* Ta3W3N4 (space group P4mm), +1.5% uniaxial strain along [001]: PBEsol cell volume per atom 11.6 Å^3/atom
* Pb (space group Fm-3m), at 2 GPa: LDA near-Fermi-level density of states (DOS, window half-width ≈ 0.2 eV) 0.478 states/eV per atom, mean Fermi speed 14.59 10⁵ m/s, orientationally averaged unscreened plasma frequency 9.742 eV, direction-averaged resistivity scaling figure of merit (ρ_0λ) 7.743 10⁻¹⁶ Ω m²; vs measured: Pb (Fm-3m) at ambient pressure: plasma energy 7.36 eV (from a Drude fit to permittivity)
* MgZn5S6 (space group Cm), +3% uniaxial strain along [001]: HSE06@PBE calculated energy band gap 3.21 eV
* ordered Cd0.5Zn0.5S (space group P-4m2), +2% uniaxial strain along [110]: LDA cell volume per atom 21.3 Å^3/atom
* Hf3Ge2 (space group P4/mbm), -2% biaxial strain in the (110) plane: PBE near-Fermi-level density of states (DOS, window half-width ≈ 0.2 eV) 0.678 states/eV per atom
* CoAuCuIn (space group F-43m), -2.4% biaxial strain in the (110) plane: PET-OMat-S (machine-learned potential) ΔE vs. the undeformed cell 13.15 meV atom⁻¹, average in-plane stress (tensile positive) -6.118 GPa
* orthorhombic tridymite (SiO2) (space group C2221), +1% biaxial strain in the (001) plane: PBE+D3(BJ) cell volume per atom 13.7 Å^3/atom; vs measured: unstrained SiO2 (C2221): volume 15.08 Å³/atom (diffraction)
* C11b HfPd2, +0.8% biaxial strain in the (001) plane: PET-OMAD-S (machine-learned potential) (remark: without LO-TO splitting) highest phonon wavenumber at q = 0 (without LO–TO splitting) 188 cm⁻¹
* chalcopyrite MgSiN2, at 5 GPa: SevenNet-l3i5 (machine-learned potential) cell volume per atom 10.5 Å^3/atom
* TiSi3O8 (space group P2/m): r2SCAN bulk modulus 288 GPa
* ordered Sn0.125Si0.875 (space group P3m1), +2% biaxial strain in the (0001) plane, other dimensions held: PBEsol near-Fermi-level density of states (DOS, window half-width ≈ 0.2 eV) 0.087 states/eV per atom, ΔE vs. the undeformed cell 10.77 meV atom⁻¹, average in-plane stress (tensile positive) 3.799 GPa
* hexagonal YAlO3: optB88-vdW formation energy from the elements -3.62 eV/atom; vs measured: YAlO3 (perovskite, Pnma): formation enthalpy -1813.4 kJ/mol (298 K)
* Sm4Co4Si5As2 (space group I4/mmm): PBE lattice parameter a 13.75 Å, c 5.311 Å
* GaAlN2 (space group P3m1): r2SCAN cell volume per atom 11.1 Å^3/atom
* VReTe4, ultrathin sheet: PBE electron band mass 0.80 mₑ
* cubic RbPbBr3, at 6 GPa: PBE electron band mass 0.13 mₑ
* YbPbS2 (space group R-3m): PBEsol theoretical density 7.798 g/cm3, ⟨d_NN⟩ 2.832 Å, lattice parameter a 4.040 Å, c 20.08 Å, ⟨d⟩ from the S site to its 6 NNs 2.873 Å
* β-LiGaO2: HSE06@PBE calculated energy band gap 5.28 eV; vs measured: band gap 5.6 eV (orthorhombic)
* ordered InTe0.25Se0.5S0.25 (space group P3m1): PBE+D3(BJ) cell volume per atom 30.0 Å^3/atom
* ordered Zr0.5Hf0.5MoSi2 (space group Pmm2): PBEsol near-Fermi-level density of states (DOS, window half-width ≈ 0.2 eV) 0.547 states/eV per atom
* ZrRe2O8, ultrathin sheet: RPBE E_vac − E_F 5.10 eV
* NiRu3Si8 (space group Pm-3m): PBEsol formation energy from the elements -0.38 eV/atom
* Sr2TiMoO6 (space group I4/m): PBEsol+U near-Fermi-level density of states (DOS, window half-width ≈ 0.2 eV) 0.246 states/eV per atom, spin polarization ratio near the Fermi energy 92.87 %, highest spin moment of any atom 1.326 Bohr magnetons
* ScB6N7 (space group Fmm2): PET-OMat-S+D3(BJ) (machine-learned potential) lowest ω_opt(Γ) (< 0 if imaginary) -272.1 cm⁻¹
* ordered WS0.25Se1.75 (space group P3m1), -2.4% biaxial strain in the (0001) plane: PBE (remark: doubtful) hole conductivity effective mass (directional harmonic mean) 0.689 mₑ
* RuIrAgCu (space group P3m1): MACE-MPA-0 (machine-learned potential) cell volume per atom 14.6 Å^3/atom
* TaWO4 (space group Cmmm): LDA (remark: doubtful: it includes the strain energy of another functional's geometry) formation energy from the elements -2.60 eV/atom
* HfVTi2O8 (space group Cmm2): PBEsol highest spin moment of any atom 0.882 Bohr magnetons
* ordered W0.5Mo0.5O3 (space group Pmma): PBE lattice parameter a 7.539 Å, b-axis length 7.538 Å, c 4.067 Å, theoretical density 5.399 g/cm3, ⟨d_NN⟩ 1.822 Å
* BaLaCuBO5 (space group P4bm), +3% shear strain between [001] and [100]: PET-OMat-S (machine-learned potential) ΔE vs. the undeformed cell 1.472 meV atom⁻¹, shear stress component 1.172 GPa
* GeSi5 (space group Cm), -1.2% biaxial strain in the (001) plane: PET-OMAD-S (machine-learned potential) cell volume per atom 21.6 Å^3/atom
* Ge2STe (space group P4/mmm), at 1.5 GPa: PBE relative change in volume ΔV/V_0 -2.597 %